Simulation summary

Crystal, Symmetry, Theory, Remark, Formation enthalpy [eV atom⁻¹], experiment
YAB (YAl3(BO3)4), R32, PBE+D3, -, -2.87, -
Ta₅Ge₃, "I4/mcm, #140", HSE06 hybrid DFT, -, -0.50, -
sillenite Bi₁₂SiO₂₀, -, PBE0, -, -1.31, -
monoclinic Sr₂CaWO₆, -, "HSE06, corrected for spin-orbit coupling", -, -2.84, -
Aurivillius-phase SrBi₂Nb₂O₉, "Cmc2₁, #36", rVV10, -, -2.50, -
Zr₂InC MAX phase, "P6₃/mmc, #194", vdW-DF2, -, -0.60, -
AuCu3-type TmPt₃, -, HSEsol, -, -1.22, "formation enthalpy = -364 kJ/mol, or -0.944 eV per atom (give or take 0.022, by direct synthesis calorimetry)"
Bi₂I₄O₁₃, "P2₁2₁2₁, #19", RPBE, it relaxed far from the starting structure, -0.42, -